1. tetragonal Cd₂FeRh₄Zn [P4/mmm]: MACE-MPA-0 (machine-learned potential) (remark: not the ground state) volume per atom 15.4 A^3/atom
2. monoclinic AlAsLaP [Cm]: PET-OMat-S+D3(BJ) (machine-learned potential) volume per atom 25.2 A^3/atom
3. beta-Cl₃NY₂, +2.4% strain applied along the [010] axis: PET-OMAD-S (machine-learned potential) volume per atom 22.3 A^3/atom [experimental value: unstrained Cl3NY2 (C2/m): volume 21.86 Å³/atom (diffraction)]
4. orthorhombic NiPdSiY₂ [Imm2]: PBEsol volume per atom 18.5 A^3/atom
5. orthorhombic B₄Cr₂MgV [Pmmm]: SevenNet-l3i5 (machine-learned potential) volume per atom 9.4 A^3/atom
6. SrCaAgMg [P-1]: PBEsol volume per atom 30.2 A^3/atom
7. cubic AsCoNi [F4̄3m]: PBEsol volume per atom 12.8 A^3/atom
8. body-centered cubic metallic lithium: MACE-MPA-0 (machine-learned potential) volume per atom 20.2 A^3/atom [experimental value: volume 21.61 Å³/atom (293 K, diffraction)]
9. Chevrel-phase Mo₃S₄: SOGGA volume per atom 18.4 A^3/atom [experimental value: volume 18.99 Å³/atom (diffraction)]
10. tetragonal La₂Mg [I4/mmm], pressurized to 1.5 GPa: PBEsol volume per atom 29.9 A^3/atom
11. cubic carbon diselenide [Pa3̄]: rVV10 volume per atom 29.0 A^3/atom
12. monoclinic IrO₆Sr₂Zr [C2/m]: r²SCAN volume per atom 13.1 A^3/atom